Sr3BiN in Pm-3m was studied in HSE, where its computed minimum direct band gap equals 0.94 eV and its computed band gap in the presence of spin-orbit coupling equals 0.60 eV. Experiment gives Sr3BiN (Pm-3m) an optical gap of 0.89 eV (at an unstated temperature, by diffuse reflectance, on a powder) and a band gap of 0.89 eV (powder, diffuse reflectance).
Within r2SCAN+rVV10, wurtzite ZnO in P63mc is found to have a magnetization M of 0.00 μ_B/atom. As measured, ZnO (P63mc) has a saturation moment per atom of 0.0045 μB (298 K, defect-induced magnetism, 480 nm thick film, maximum versus thickness; bulk is diamagnetic, SQUID magnetometry).
HgCa3 in Pnma was studied in r2SCAN+rVV10, where its density equals 3.86 g/cc, its energy relative to competing phases equals -7 meV/atom, its cohesive energy per atom equals 2.19 eV/atom and its D(EF) equals 0.48 per eV per atom.
Mn2YB6 in Immm was studied in r²SCAN, where its shear modulus equals 179 GPa and its elastic modulus equals 416 GPa.
Within r2SCAN+rVV10, the (20-1) surface of La2SnI8 in C2/m is found to have a CBM depth below vacuum (semi-local functional) of 3.84 eV and an ionisation energy I at the semilocal level of 5.83 eV.
A neutral Te vacancy in Cu2BeSnTe4 in I-4 was studied in r2SCAN+rVV10, where its M_tot(with vacancy) − M_tot(pristine) equals 0.00 μB.
Within r²SCAN, Nb2W3Mo2 in I4/mmm (elements: metals) is found to have a formation energy of the most stable exchange antisite pair of -0.01 eV.
a (111)-oriented Sn2Mn surface in I4/mcm was studied in r²SCAN, where its work function equals 4.15 eV.
Within r2SCAN+rVV10, Zn4TeSe3 in P-43m is found to have a density of 5.46 g/cc, an energy relative to competing phases of 20 meV/atom and a cohesive energy per atom of 2.90 eV/atom.
Within r2SCAN+rVV10, UGdTe6 in Amm2 is found to have a sliding energy barrier of 4.03 meV/Å² and a sliding barrier ΔE_slide (larger value if there are two inequivalent gaps) of 4.03 meV/Å².
Zn27O26S in F-43m was studied in HSE, where its density equals 5.59 g/cc and its energy relative to competing phases equals 28 meV/atom.
a (11-3)-oriented Zn2TeS surface in Cm was studied in r²SCAN, where its γ_surf equals 0.36 J m-2.
Ta63TiN64 in Fm-3m was studied in r²SCAN, where its mean atomic volume equals 10.7 Å3/atom.
Within r²SCAN, LaSeF in P63/mmc is found to have an elongation of the equilibrium crystal shape of 1.2, an ECS flatness of 1, a percentage area of the main crystallographic form in the equilibrium habit of 40 %, a weighted surface energy γ̄ (Wulff shape) of 0.68 J m-2, an E_form (5 nm NP) of -3.233 eV/atom and a Wulff crystal sphericity of 0.95.
AlPO4 in I-4 was studied in HSE, where its computed bandgap equals 7.64 eV. In experiments on AlPO4 (phase not stated), the optical gap is 8.1 eV.
Bi2GeS4 in R-3m was studied in vdW-DF3-opt2, where its ΔEf equals -0.37 eV/atom.